Computed values

Calculations on AlCaFO₄Sr₂ in Ima2 with HSEsol yield a calculated band gap of 6.27 eV.
Calculations on dipotassium disilicate in Cmme with r2SCAN meta-GGA yield a V/N of 17.1 Å^3/atom. In the lab, K2Si2O5 (Cc) shows a volume of 15.15 Å³/atom (150 K, diffraction).
With r2SCAN meta-GGA, we obtain for O₁₁Sr₂V₂Zr₂ in R32 a crystal density of 3.94 g cm⁻³, an energy relative to competing phases of 118 meV atom⁻¹ and an atomization energy per atom of 6.43 eV per atom.
With r2SCAN meta-GGA, we obtain for a (001) slab of Al₃Ge₂Ru in Pbcn an E_surf of 1.37 J/m².